Computed values

## HfS6Ti2 (C2/m)
HSE06+D3(BJ) results
remark: doubtful: it includes the strain energy of another functional's geometry
energy of formation: -1.64 eV per atom

## Co2MgTa (Fm-3m)
EAM (force field) results
volume: 15.2 Å³ per atom

## C20H8Cl2Mn2O8S2 (P-1)
hybrid DFT (HSE06) results
calculated smallest direct gap: 3.214 eV

## S2Se2Te2Zr3 (P3m1)
TM results
remark: doubtful: it includes the strain energy of another functional's geometry
energy of formation: -1.33 eV per atom

## AsCa2N3 (Cmc21)
DFT (r2SCAN) results
volume: 15.2 Å³ per atom

## Mo2S2Se4W (P3m1)
rev-vdW-DF2 results
mean electron mass: 0.43 electron masses

## C6H6IN (P21/m)
rVV10 results
energy of formation: -0.09 eV per atom

## GaRh2V (I4/mmm)
TPSS results
density of states within about 0.2 eV of the Fermi level: 0.806 states/eV per atom
mean Fermi velocity: 2.496 10⁵ m/s
spin polarisation near the Fermi level: 50.74 %
largest spin moment on one atom: 0.378 μB

## C4H20Cl6Ir2O6 (P-1)
rev-vdW-DF2 results
remark: doubtful
mean electron mass: 3.75 electron masses

## YI3, sheet
DFT-PBEsol results
calculated smallest direct gap: 1.993 eV

## Cl5Rb2Tl (I4mm)
DFT-PBEsol results
onset of strong absorption (10 per μm): 2.808 eV
reflectance at 589 nm: 11.85 %
refractive index at 589 nm: 2.050
extinction coefficient at 589 nm: 0.005
refractive index at 193 nm: 2.039
extinction coefficient at 193 nm: 0.253

## Al5FeMn4 (P4/mmm)
DFT (r2SCAN) results
remark: doubtful: it relaxed to a cell whose proportions differ from the given one's by over 8%
net moment: 1.28 μB per atom

## Al6CaSc (P4/mmm), under biaxial strain of -3% in the (001) plane
OFR2 results
density of states within about 0.2 eV of the Fermi level: 0.340 states/eV per atom

## rock salt thallium monochloride, under biaxial strain of -1% in the (110) plane
DD-r²SCANH results
calculated band gap: 3.53 eV
experiment: unstrained TlCl (Pm-3m): band gap = 3.2 eV (single crystal, luminescence excitation spectra)

## CHfMn (P-62m), under biaxial strain of -0.8% in the (0001) plane
PET-OMat-S (machine-learned potential) results
energy relative to the unstrained cell: 2.304 meV/atom
mean in-plane stress, positive in tension: -4.141 GPa

## GeLu2Te (I-42d)
r²SCANh results
calculated smallest direct gap: 1.071 eV

## Ta2SnO6 (C2/c), +2% uniaxial strain along [010]
DFT-PBEsol results
volume: 13.0 Å³ per atom
experiment: unstrained Ta2SnO6 (Cc): volume = 12.85 Å³/atom (diffraction)

## Na2CaMnP2O8 (P-3m1)
DFT (r2SCAN) results
net moment: 0.36 μB per atom

## Gd2InZn2 (P4/mbm), cell parameters taken from Gd2Cu2In
DFT-PBEsol results
mean distance to the nearest neighbour: 2.752 Å
mean distance from the Zn site to its first shell of neighbours: 2.547 Å

## Al2LaO6Y (Imm2), at 12 GPa
SevenNet-0 (machine-learned potential) results
volume: 10.2 Å³ per atom

## F2OSb2Sr2Ti2 (I4/mmm)
TPSS results
remark: doubtful: it includes the strain energy of another functional's geometry
energy of formation: -2.28 eV per atom

## monoclinic tantalum(IV) telluride (C2/m), under biaxial strain of +3% in the (100) plane
r²SCAN+D3(BJ) results
longest distance from Ta to its first shell of neighbours: 2.911 Å
strain normal to the (100) plane: -2.805 %

## ScIn3AlN5 (Imm2)
DFT-PBEsol results
transverse speed of sound in a polycrystal: 3.105 km/s
elastic Debye temperature: 429.3 K

## Co3Ir (Imm2)
DFT-PBEsol results
orbital moment of the most magnetic element: 0.081 μB